Simulation summary

* K3SiTe3 (space group C2/m, No. 12), neutral vacancy on the Te sublattice (7-fold site), 28-atom cell: DD-RSH-CAM calculated largest gap near E_F 2.856 eV, calculated energy separation between the highest filled and lowest empty states 2.856 eV
* nickel tungstate (space group P2/c, No. 13), substitutional Pd impurity at the Ni site, 25% Pd: HISS (remark: not the ground state) calculated largest gap near E_F 3.482 eV, calculated energy separation between the highest filled and lowest empty states 3.482 eV, total magnetic moment per cell 4 Bohr magnetons, maximum site-projected spin moment 1.789 Bohr magnetons [experiment: undoped NiWO4 (wolframite, P2/c): band gap = 2.97 eV]
* MgCd7Se6Te2 (space group C2, No. 5), neutral Li interstitial, 32-atom cell: r²SCAN calculated largest gap near E_F 1.151 eV, calculated energy separation between the highest filled and lowest empty states 0.000 eV
* KTlSe2 (space group I4/mcm), In substituting for Tl, 1 in 8: HISS calculated largest gap near E_F 2.374 eV, calculated energy separation between the highest filled and lowest empty states 2.374 eV
* zincite (zinc oxide): SCAN calculated largest gap near E_F 1.153 eV, calculated energy separation between the highest filled and lowest empty states 1.153 eV [experiment: band gap = 3.44 eV]
* GaAl7As4Sb4 (space group R3m), neutral Al-on-As antisite (site 4 of 4), 48-atom cell: SOGGA (remark: doubtful: the moment doesn't fit the electron count, so bands are partly filled on this k-mesh) calculated largest gap near E_F 0.303 eV, calculated energy separation between the highest filled and lowest empty states 0.000 eV
* Ga6P5Sb (space group Cm, No. 8), substitutional Cd impurity at the Ga site (site 1 of 4), 1 in 18: GGA-PBEsol calculated largest gap near E_F 0.445 eV, calculated energy separation between the highest filled and lowest empty states 0.000 eV
* SnSi15 (space group Pmm2), As substituting for Si (site 2 of 11), 1 in 30: HSE calculated largest gap near E_F 0.538 eV, calculated energy separation between the highest filled and lowest empty states 0.000 eV
* triclinic bismuth niobate: DD-r2SCANH calculated largest gap near E_F 4.074 eV, calculated energy separation between the highest filled and lowest empty states 4.074 eV [experiment: band gap = 3.36 eV (powder, diffuse reflectance)]
* MgCdZnSe3 (space group Cm, No. 8), neutral vacancy on the Se sublattice (next to 2 Cd, 1 Mg and 1 Zn), 36-atom cell: SOGGA11-X calculated largest gap near E_F 4.226 eV, calculated energy separation between the highest filled and lowest empty states 4.226 eV
* GaAl7N8 (space group Fmm2, No. 42), neutral vacancy on the Al sublattice (site 2 of 4), 48-atom cell: HSE calculated largest gap near E_F 3.449 eV, total magnetic moment per cell 1 Bohr magnetons, maximum site-projected spin moment 0.428 Bohr magnetons
* wolframite-type GaTaO4 (space group P2/c), Rh substituting for Ga, 1 in 4: CAM-B3LYP calculated largest gap near E_F 6.819 eV, calculated energy separation between the highest filled and lowest empty states 6.819 eV [experiment: undoped GaTaO4 (P2/c): band gap = 4.61 eV (powder, diffuse reflectance)]
* YAgOSe (space group R-3m), Cl substituting for Se, 1 in 8: GGA-PBEsol (remark: doubtful: the moment doesn't fit the electron count, so bands are partly filled on this k-mesh) calculated largest gap near E_F 0.492 eV, calculated energy separation between the highest filled and lowest empty states 0.000 eV
* B5N3PAs (space group Imm2, No. 44), neutral antisite B on the N sublattice (site 1 of 3), 50-atom cell: HSE calculated largest gap near E_F 0.682 eV, calculated energy separation between the highest filled and lowest empty states 0.000 eV
* CdI2-type silicon disulfide, substitutional Se impurity at the S site, 3.12% Se: GW (G0W0@r2SCAN) calculated largest gap near E_F 2.440 eV, calculated energy separation between the highest filled and lowest empty states 2.440 eV
* RbSO4F (space group P-1, No. 2), substitutional P impurity at the S site, 25% P: DD-r2SCANH (remark: doubtful) calculated largest gap near E_F 5.244 eV